DFT results

According to PBEsol, C6 Mo1 Ta5 (space group C2/m) (pressure: 5 GPa) has a lattice parameter a of 16.18 Å, a unit-cell parameter b of 3.117 Å, a cell length c of 5.394 Å, a crystal density of 13.89 g cm⁻³, an average nearest-neighbour interatomic distance of 2.196 Å and a minimum distance from Mo to its nearest neighbors of 2.199 Å.
At the PBE level, O4 Si1 Sn1 (space group P2_1) (+3% biaxial (001) strain at constant perpendicular cell length) shows a strain energy of 4.111 meV/atom and a mean biaxial stress (tension positive) of 1.137 GPa.
At the PBE level, Ba2SrO3 (space group P-3m1) (at 2 GPa) shows a volume strain εV of -2.569 %.
At the PBE level, Ga1 N8 Sc1 Y6 (space group C2/m) (-0.5% axial strain in the [001] direction) shows a computed lowest direct bandgap of 0.668 eV.
According to PBE, As2 Hg1 O6 (space group P-31m) has a mean atomic volume of 12.2 A^3/atom. Measurements on it find a volume of 11.28 Å³/atom (293 K, diffraction).
According to PBE, copper(I) oxide (space group Pn-3m) (-3% axial strain in the [111] direction) has a mean atomic volume of 13.3 A^3/atom. In experiments on unstrained Cu2O (Pn-3m), the volume is 12.96 Å³/atom (diffraction).
At the PBE level, iron platinum (space group Pm-3m) (remark: not the ground state) shows a mean atomic volume of 14.3 A^3/atom. Experiment gives FePt (P4/mmm) a volume of 13.70 Å³/atom (diffraction).
According to r2SCAN, Au1 Cd1 (space group P-6m2) has a compression modulus of 85 GPa.